{"compound": "Y2PtAu", "space_group": "P4/mmm", "system": "keeping the Ca2PtAu lattice", "method": "HISS", "remark": "doubtful", "density of states N(E) averaged over approximately EF ± 0.2 eV [states/eV per atom]": 0.468, "average Fermi velocity [10⁵ m/s]": 7.948}
{"compound": "Sc2GaN3", "space_group": "Immm", "system": "biaxial ε∥ = +2.4%, (001) plane", "method": "HSE06", "calculated minimum direct energy gap [eV]": 2.996}
{"compound": "MgMn3SeTe3", "space_group": "C2", "method": "HSE06", "magnetic moment per atom [Bohr magnetons per atom]": 0.0}
{"compound": "Hf2NbVN2", "space_group": "Pm", "method": "revTPSS", "calculated bandgap energy [eV]": 0.0}
{"compound": "Ga2Al3S8", "space_group": "C2/m", "method": "PBEsol", "bulk elastic modulus [GPa]": 80}
{"compound": "SiGe3O8", "space_group": "P1", "method": "r²SCAN+D3(BJ)-ATM", "remark": "doubtful: it includes the strain energy of another functional's geometry", "E_mix (ref. GeO2 and SiO2, both C2) [meV/atom]": 6.407}
{"compound": "GaAl2N3", "space_group": "Imm2", "method": "HSE06", "E_form [eV/atom]": -1.2}
{"compound": "Cs3RbAs4H4", "space_group": "P1", "method": "SOGGA11-X", "calculated bandgap energy [eV]": 2.6}
{"compound": "Bi2O2Te", "space_group": "I4/mmm", "method": "HSE03", "calculated bandgap energy [eV]": 0.2}
{"compound": "WMoRu2", "space_group": "Pmmm", "method": "HSE06", "remark": "without LO-TO splitting", "top zone-centre optical mode [1/cm]": 226}
{"compound": "TlSbF4", "space_group": "C2", "system": "biaxial ε∥ = -1%, (001) plane", "method": "r2SCAN", "V/N [Å^3/atom]": 19, "expt.": "unstrained TlSbF4 (P21/c): volume 18.04 Å³/atom (diffraction)"}
{"compound": "Ba2CrSbO6", "space_group": "Fm-3m", "method": "N12", "lowest zone-center optical phonon frequency (negative if imaginary) [1/cm]": 108.2}
{"compound": "SnCd3S2Se2", "space_group": "R3m", "method": "HSE06", "V/N [Å^3/atom]": 23}
{"compound": "BaPbBO3Br", "space_group": "P3", "method": "LDA", "orientationally averaged electronic relative permittivity εr,∞": 3.616, "n∞ (orientational average)": 1.901, "linear birefringence (e-ray index minus o-ray index)": -0.021}
{"compound": "BeMg3Te2S2", "space_group": "Cm", "method": "r2SCAN", "avg. NN distance (Te) [Å]": 2.453, "avg. NN distance (S) [Å]": 2.369}
{"compound": "Co3NCl2I", "space_group": "Pm", "method": "r²SCAN+rVV10", "E_form [eV/atom]": -0.3}
{"compound": "NiCuIn", "space_group": "F-43m", "system": "keeping the NiAuIn lattice", "method": "PBEsol", "density of states N(E) averaged over approximately EF ± 0.2 eV [states/eV per atom]": 0.555, "average Fermi velocity [10⁵ m/s]": 6.711, "max. atomic spin moment ms [μB]": 0.000, "ħω_p (directional average) [eV]": 6.447, "ρ0λ averaged over transport directions [10⁻¹⁶ Ω m²]": 8.633}
{"compound": "Mg4PdSn", "space_group": "I422", "system": "keeping the Mg4PdAl lattice", "method": "r2SCAN", "remark": "without LO-TO splitting", "top zone-centre optical mode [1/cm]": 293}
{"compound": "LiHfRhSn", "space_group": "F-43m", "method": "HSE06", "calculated bandgap energy [eV]": 1.8}
{"compound": "Sn2Ge3C", "space_group": "P3m1", "system": "biaxial ε∥ = +2.4%, (10-10) plane", "method": "LAK", "density of states N(E) averaged over approximately EF ± 0.2 eV [states/eV per atom]": 0.092}
{"compound": "NaAgF6", "space_group": "R-3", "method": "SevenNet-l3i5 (machine-learned potential)", "single-crystal elastic constant C44 [GPa]": 10.35, "νH": 0.297, "longitudinal acoustic velocity (polycrystalline average) [km s⁻¹]": 2.175, "transverse sound velocity vt of the polycrystalline aggregate [km s⁻¹]": 1.169, "θD^el [K]": 158.5}
{"compound": "InBi", "space_group": "P4/nmm", "system": "biaxial ε∥ = +0.8%, (001) plane", "method": "PBEsol", "average Fermi velocity [10⁵ m/s]": 6.662, "strain energy [meV/atom]": 0.817, "half-trace of the in-plane stress tensor (compression negative) [GPa]": 0.494}
{"compound": "GeSi5", "space_group": "I-4m2", "method": "PET-OMAD-S (machine-learned potential)", "directionally averaged lattice thermal conductivity κL at 300 K [W m-1 K-1]": 47.41, "in-plane (⊥ c) lattice thermal conductivity at 300 K [W m-1 K-1]": 52.23, "lattice thermal conductivity in the c direction at 300 K [W m-1 K-1]": 37.76, "Tr(κL)/3 at 300 K with zero isotopic mass variance [W m-1 K-1]": 51.48}
{"compound": "MoAs2", "space_group": "C2/m", "system": "biaxially strained by +1.6% in the (001) plane, cell otherwise fixed", "method": "SCAN+rVV10", "calculated bandgap energy [eV]": 0.0, "expt.": "unstrained MoAs2 (C2/m): band gap 0 eV (a metal, no gap)"}
{"compound": "AgInSn", "space_group": "P42/mmc", "method": "r2SCAN", "phonon resistivity ρph perpendicular to c at T = 300 K [micro-ohm cm]": 13.63, "ρc (phonon-limited, 300 K) [micro-ohm cm]": 15.50, "total EPC strength λ": 0.691, "electronic mean free path at T = 300 K [nm]": 7.941}
{"compound": "MnFeB2", "space_group": "Amm2", "method": "PBEsol+SOC", "density of states N(E) averaged over approximately EF ± 0.2 eV [states/eV per atom]": 0.578, "max. atomic spin moment ms [μB]": 1.962, "largest absolute orbital contribution to an atom's magnetic moment [μB]": 0.026}
{"compound": "TiV3Mo2Ru2N4", "space_group": "C2", "method": "r2SCAN", "mean interatomic distance between titanium and its 3 nearest neighbouring atoms [Å]": 2.083, "mean interatomic distance between vanadium and its 3 nearest neighbouring atoms [Å]": 2.025}
{"compound": "TaAgPtZn", "space_group": "I-4m2", "method": "vdW-DF", "E_form [eV/atom]": -0.2}
{"compound": "AgAl4", "space_group": "R-3m", "method": "EAM (force field)", "remark": "without LO-TO splitting", "top zone-centre optical mode [1/cm]": 289}
{"compound": "CoSb3", "space_group": "Im-3", "system": "external pressure of 1 GPa", "method": "r2SCAN", "lowest zone-center optical phonon frequency (negative if imaginary) [1/cm]": 82.45, "directionally averaged lattice thermal conductivity κL at 300 K [W m-1 K-1]": 13.21, "Tr(κL)/3 at 300 K with zero isotopic mass variance [W m-1 K-1]": 13.37, "expt.": "CoSb3 (skutterudite, Im-3) at ambient pressure: thermal conductivity 5 W/(m K) (300 K)"}
{"compound": "Sr4Au4AsP3", "space_group": "Imm2", "method": "PBEsol", "shear modulus (VRH average) [GPa]": 23.02, "Hill-averaged Young's modulus [GPa]": 59.15, "Γ-point frequency of the computational cell's topmost phonon branch [1/cm]": 316.8, "E_mix (ref. SrAuP and SrAuAs, both Cmc21) [meV/atom]": 0.912, "νH": 0.285, "longitudinal acoustic velocity (polycrystalline average) [km s⁻¹]": 3.199}
{"compound": "Cu2Bi2O2SSe", "space_group": "P4mm", "method": "HSE06+D3(BJ)", "conduction-band effective mass [m_e]": 0.31}